Computed values

compound & symmetry & system & method & remark & result & experiment \\
\hline
Fr2LaAgBr6 & Fm-3m & S substituting for Br, 1 in 18 & r2SCAN+D3(BJ)-ATM & - & computed largest energy gap near the Fermi level 3.132 eV; computed gap between the highest occupied and lowest unoccupied levels 0.135 eV & - \\
CsRbPtC2 & P3m1 & point defect Vac_Cs⁰, periodic cell with 30 atoms & DFT-PBEsol & - & computed largest energy gap near the Fermi level 1.243 eV; computed gap between the highest occupied and lowest unoccupied levels 0.000 eV & - \\
Ga2S2Te & I4_1md & point defect Ti_Ga, on 1 of 12 sublattice sites & N12 & doubtful & computed largest energy gap near the Fermi level 1.089 eV & - \\
NaLaTi2O6 & R3 & point defect Vac_Ti⁰ (site 2 of 2), periodic cell with 40 atoms & rSCAN & - & computed largest energy gap near the Fermi level 1.987 eV; computed gap between the highest occupied and lowest unoccupied levels 0.000 eV & - \\
HfZr2Se6 & P-31m & point defect Sn_Zr, on 1 of 6 sublattice sites & PBE0 & - & computed largest energy gap near the Fermi level 1.093 eV; computed gap between the highest occupied and lowest unoccupied levels 1.093 eV & - \\
Ti3SiO8 & Pm & vanadium substitutional on Ti (site 3 of 3), on 1 of 6 sublattice sites & DFT-HSE06 & - & computed largest energy gap near the Fermi level 2.969 eV; computed gap between the highest occupied and lowest unoccupied levels 2.969 eV; net μ_spin per cell 1 Bohr magnetons; largest single-site spin moment (m_max) 0.784 Bohr magnetons & - \\
Ag5SnP2Se8 & P1 & far pair & DFT-HSE06 & - & computed largest energy gap near the Fermi level 1.131 eV; computed gap between the highest occupied and lowest unoccupied levels 1.131 eV & - \\
ordered Mg0.5Zn0.5O & Cmmm & point defect Zn_Mg⁰ (site 2 of 2), periodic cell with 24 atoms & DFT-PBEsol & - & computed largest energy gap near the Fermi level 1.627 eV; computed gap between the highest occupied and lowest unoccupied levels 1.627 eV & Mg0.5Zn0.5O (alloy, P63mc): band gap 4.5 eV (film) \\
HgGa2Se3Te & P1 & - & DD-r2SCANH & - & computed largest energy gap near the Fermi level 1.820 eV; computed gap between the highest occupied and lowest unoccupied levels 1.820 eV & - \\
YLuTa2O8 & C2 & - & DFT-PBEsol & - & computed largest energy gap near the Fermi level 3.924 eV; computed gap between the highest occupied and lowest unoccupied levels 3.924 eV & - \\
InGa5P4As2 & Pm & neutral Ga vacancy (site 3 of 5), 24-atom cell & DFT-HSE06 & - & computed largest energy gap near the Fermi level 0.232 eV; computed gap between the highest occupied and lowest unoccupied levels 0.000 eV & - \\
ordered HfS1.5Se0.5 & - & point defect Te_Se in a sheet, on 1 of 6 sublattice sites & DFT-r2SCAN & - & computed largest energy gap near the Fermi level 1.163 eV; computed gap between the highest occupied and lowest unoccupied levels 1.163 eV & - \\